First-principles data

When WC-type MoC is calculated with DFT-r2SCAN, the D(E) averaged from about 0.2 eV below to about 0.2 eV above EF is 0.197 states/eV per atom, the average Fermi velocity is 5.787 10⁵ m/s, the direction-averaged ωp is 4.180 eV, the unscreened plasma energy in the basal plane is 4.365 eV, the free-carrier plasma energy in the c direction is 3.782 eV and the directionally averaged resistivity–mean free path product is 17.22 10⁻¹⁶ Ω m².

We ran DFT-PBEsol on zinc-blende InP (-2.25% uniaxial strain along [001]) and found that its hole effective mass (harmonic mean over directions) is 0.106 m0, its strain energy is 2.239 meV atom⁻¹ and its uniaxial normal stress (compression negative) is -1.212 GPa. Experimentally, unstrained InP (F-43m) has a hole mass of 0.64 m_e.

When In3P2Sb (Imm2, no. 44) is calculated with DFT (LDA), the calculated VBM–CBM gap is 0.00 eV.

When Cu (Fm-3m, no. 225) is calculated with DFT-r2SCAN, the room-temperature resistivity is 1.7 uOhm cm. In the lab, it shows a resistivity of 1.67 μΩ cm (pure copper).

When L12 NaPb3 is calculated with DFT-PBEsol, the cell volume per atom is 28.5 Å³/atom. As measured, it has a volume of 29.13 Å³/atom (diffraction).

When AgInTe2 chalcopyrite is calculated with DFT-PBE, the cell volume per atom is 34.9 Å³/atom. When AgInTe2 (I-42d) is measured, the volume is 33.02 Å³/atom (diffraction).

When Ga2AlP2N (Cm, no. 8) is calculated with DFT-PBEsol, the formation energy from the elements is -0.46 eV atom⁻¹.

We ran PET-OMat-S (machine-learned potential) on Ru2GeSi (P4/mmm, no. 123) and found that its cell volume per atom is 13.3 Å³/atom.

When PbZnS2 (P-4m2) is calculated with DFT-r2SCAN, the formation energy from the elements is -0.60 eV atom⁻¹.

When 3C-SiC (F-43m, no. 216) (-1.2% biaxial strain in the (001) plane) is calculated with GFN1-xTB (tight binding), the cell volume per atom is 11.1 Å³/atom. Experimentally, unstrained SiC (F-43m) has a volume of 10.35 Å³/atom (diffraction).

We ran DFT-PBEsol on RuAl (P4/mmm, no. 123) (on the lattice of RuIr) and found that its calculated VBM–CBM gap is 0.00 eV. Experiment gives unstrained RuAl (Pm-3m) a band gap of 0 eV (metallic, no gap).

When InB3N4 (P-43m, no. 215) (+1.5% biaxial strain in the (001) plane) is calculated with DFT-r2SCAN, the electron band mass is 0.87 m0.

We ran RPBE on Ba2NH (R-3m) (-0.5% biaxial strain in the (0001) plane) and found that its cell volume per atom is 25.4 Å³/atom. Experimentally, unstrained Ba2NH (R-3m) has a volume of 23.97 Å³/atom (293 K, diffraction).

When Ta2B (P-3m1, no. 164) is calculated with DFT-PBEsol, the D(E) averaged from about 0.2 eV below to about 0.2 eV above EF is 0.704 states/eV per atom, the average Fermi velocity is 4.012 10⁵ m/s, the direction-averaged ωp is 5.027 eV, the unscreened plasma energy in the basal plane is 5.374 eV, the free-carrier plasma energy in the c direction is 4.250 eV and the directionally averaged resistivity–mean free path product is 8.781 10⁻¹⁶ Ω m².

We ran DFT-PBEsol on AlB3N4 (P-43m, no. 215) and found that its mass density is 3.438 g/cm³, its mean distance to the closest neighbouring atom is 1.637 Å, its a-axis length is 3.820 Å, its B–neighbour distance averaged over the 4 closest atoms is 1.617 Å and its Al–neighbour distance averaged over the 4 closest atoms is 1.779 Å.

When zinc-blende BeTe (+1.6% biaxial strain in the (001) plane, other dimensions held) is calculated with LAK, the calculated VBM–CBM gap is 2.55 eV. Experiment gives unstrained BeTe (zinc blende, F-43m) a band gap of 2.8 eV (300 K, indirect, optical reflection).